How well do first-principles methods describe C10H14B2Cl4N2O4Pt (P-1)?

Volume
- calculated, r²SCAN+rVV10: 11.07 Å³/atom
- measured: 11.71 Å³/atom (293 K, diffraction)